Computed values

At the optB86b-vdW level, ZnTe [F-43m, cubic] shows a length of lattice vector a of 6.130 Å. Experiment gives ZnTe (F-43m) a = 6.101 Å (zincblende, 298 K).

At the PBE+D3 level, Zn3As2 [P42/nmc, tetragonal] shows a length of lattice vector a of 8.299 Å and a c-axis lattice parameter of 11.667 Å. Experiment gives Zn3As2 (P42/nmc) a = 8.34, c = 11.78 Å (D5_9 type).

At the rev-vdW-DF2 level, Ca3WO6 [P21/c] shows a length of lattice vector a of 5.526 Å, a b-axis lattice constant of 5.820 Å, a c-axis lattice parameter of 9.694 Å and an angle between the a and c axes of 124.44 degrees. In the lab, Ca3WO6 (P21/c) shows a = 5.546, b = 5.809 Å (powder X-ray diffraction, on the paper's own axes).

At the RPBE level, scheelite-type NaIO4 shows a length of lattice vector a of 5.560 Å and a c-axis lattice parameter of 13.127 Å. Measurements on it find a = 5.34, c = 11.956 Å (scheelite, 303 K, X-ray powder diffraction).

At the B3LYP level, Pb5(PO4)3Cl [P63/m, hexagonal] shows a length of lattice vector a of 10.262 Å and a c-axis lattice parameter of 7.389 Å. In experiments on it, a = 9.976, c = 7.351 Å (pyromorphite).

At the DFT-r2SCAN level, CoGa3 [P42/mnm, tetragonal] shows a length of lattice vector a of 6.179 Å and a c-axis lattice parameter of 6.404 Å. Experimentally, CoGa3 (P42/mnm) has a = 6.23, c = 6.431 Å (tetragonal).

At the vdW-DF3-opt2 level, δ-Er2S3 shows a length of lattice vector a of 10.041 Å, a b-axis lattice constant of 3.944 Å, a c-axis lattice parameter of 17.386 Å and an angle between the a and c axes of 98.68 degrees.

At the rVV10 level, omega-WB2 shows a length of lattice vector a of 3.025 Å and a c-axis lattice parameter of 14.160 Å. Experimentally, it has a = 2.983, c = 13.879 Å (hexagonal).

According to LAK, β-Ge3N4 has a length of lattice vector a of 8.119 Å and a c-axis lattice parameter of 3.115 Å. Experimentally, it has a = 8.028, c = 3.077 Å (β).

At the SCAN level, chalcopyrite MnGeAs2 shows a length of lattice vector a of 5.797 Å and a c-axis lattice parameter of 11.069 Å.

At the rVV10 level, YCo3B2 [P6/mmm, hexagonal] shows a length of lattice vector a of 5.020 Å and a c-axis lattice parameter of 3.036 Å. In experiments on it, a = 5.021, c = 3.025 Å (diffraction).

According to MS2, ZnS2 [Pa-3] has a length of lattice vector a of 5.926 Å. Experimentally, it has a = 5.954 Å.

At the optB86b-vdW level, Yb [Fm-3m, cubic] shows a length of lattice vector a of 5.098 Å. Measurements on it find a = 5.46 Å (fcc, 298 K).

According to r²SCANh, Ag2In2GeSe6 [Cc, monoclinic] has a length of lattice vector a of 12.865 Å, a b-axis lattice constant of 7.592 Å, a c-axis lattice parameter of 12.805 Å and an angle between the a and c axes of 109.37 degrees. As measured, it has a = 12.692, b = 7.492, c = 12.644 Å (on the paper's own axes).

According to DFT-HSE06, orthorhombic LiGaS2 has a length of lattice vector a of 6.570 Å, a b-axis lattice constant of 7.872 Å and a c-axis lattice parameter of 6.238 Å. In the lab, LiGaS2 (Pna21) shows a = 6.519, b = 7.872, c = 6.238 Å (diffraction, on the paper's own axes).

At the r²SCAN0 level, chalcopyrite CuGaSe2 [I-42d, tetragonal] shows a length of lattice vector a of 5.613 Å and a c-axis lattice parameter of 11.030 Å. Experimentally, it has a = 5.61, c = 11 Å (chalcopyrite, 298 K).

According to MS2, α-KHF2 has a length of lattice vector a of 5.635 Å and a c-axis lattice parameter of 6.782 Å. In the lab, it shows a = 5.67, c = 6.81 Å (tetragonal).

According to DFT-PBEsol, TaCl5 [C2/m] has a length of lattice vector a of 19.301 Å, a b-axis lattice constant of 18.197 Å, a c-axis lattice parameter of 6.081 Å and an angle between the a and c axes of 90.55 degrees.

At the HSE06+D3 level, K3CdB5O10 [P21/c, monoclinic] shows a length of lattice vector a of 7.474 Å, a b-axis lattice constant of 18.750 Å, a c-axis lattice parameter of 8.309 Å and an angle between the a and c axes of 120.23 degrees.

At the optB86b-vdW level, tetragonal AgInS2 shows a length of lattice vector a of 5.885 Å and a c-axis lattice parameter of 11.342 Å. Experiment gives it a = 5.879, c = 11.204 Å (single crystal, powder X-ray diffraction).

At the RPBE level, Nb4AlC3 MAX phase shows a length of lattice vector a of 3.161 Å and a c-axis lattice parameter of 24.435 Å. As measured, it has a = 3.13, c = 24.121 Å (powder, X-ray diffraction).

At the AM05 level, rocksalt KCl shows a length of lattice vector a of 6.345 Å. When it is measured, a = 6.28 Å (298 K, x-ray diffraction).

At the r²SCAN+D3 level, Li2In2SiS6 [Cc, monoclinic] shows a length of lattice vector a of 12.080 Å, a b-axis lattice constant of 6.977 Å, a c-axis lattice parameter of 12.060 Å and an angle between the a and c axes of 110.28 degrees. Measurements on Li2In2SiS6 (Cc) find a = 12.074, b = 7.022, c = 12.08 Å (single crystal, 296 K, single-crystal diffraction, on the paper's own axes).

At the rVV10 level, K2Au2SnS4 [P-1, triclinic] shows a length of lattice vector a of 7.258 Å, a b-axis lattice constant of 8.188 Å, a c-axis lattice parameter of 9.230 Å, an α of 72.08 degrees, an angle between the a and c axes of 82.87 degrees and a unit-cell parameter γ of 69.40 degrees.